DFT results

In2Ni3Ge (space group No. 191) (-2.4% biaxial strain in the (11-20) plane) was studied in PET-MAD-S 1.6 (machine-learned potential), where its cell volume per atom equals 15.7 Å3/atom.
Within GGA-PBEsol, Pb2Cu2ScCa (space group No. 164) (+1.5% biaxial strain in the (0001) plane) (remark: without LO-TO splitting) is found to have a highest-frequency Γ mode without LO–TO splitting of 218 cm⁻¹.
AlInZr2C (space group No. 123) was studied in PET-OMAD-S (machine-learned potential), where its cell volume per atom equals 16.9 Å3/atom.
Within r²SCAN, CoPtO2 delafossite (+3% biaxial strain in the (10-10) plane, other dimensions held) is found to have a mean distance to the closest neighbouring atom of 1.954 angstrom, a min. Co–1NN distance of 1.919 angstrom and a d_max from Co to its first coordination shell of 1.937 angstrom.
BiInSbTe (space group No. 2) was studied in PET-OMat-S (machine-learned potential), where its isotropic shear modulus μ (Hill approximation) equals 12.59 GPa, its Young's modulus (Voigt–Reuss–Hill average) equals 31.50 GPa, its Γ-point frequency of the computational cell's topmost phonon branch equals 142.8 cm⁻¹, its E_mix (ref. InSb2Te and InBi2Te, both P-1) equals -7.183 meV per atom, its Poisson's ratio (Hill) equals 0.251 and its isotropic aggregate VP equals 2.306 km s⁻¹.
Within r²SCAN, Sc3CuGaAl2Ge2 (space group Amm2) is found to have a ΔHf of -0.68 eV per atom.
CdSiF6 (space group R-3) was studied in r²SCAN+D3(BJ)-ATM (remark: without LO-TO splitting), where its highest-frequency Γ mode without LO–TO splitting equals 715 cm⁻¹.
Within GGA-PBEsol, Cu2CdSnTe4 (space group I-42m) (+0.8% uniaxial strain along [001]) (remark: without LO-TO splitting) is found to have a highest-frequency Γ mode without LO–TO splitting of 184 cm⁻¹. In experiments on unstrained Cu2CdSnTe4 (I-42m), the highest zone-centre phonon is 196 cm⁻¹ (powder, Raman).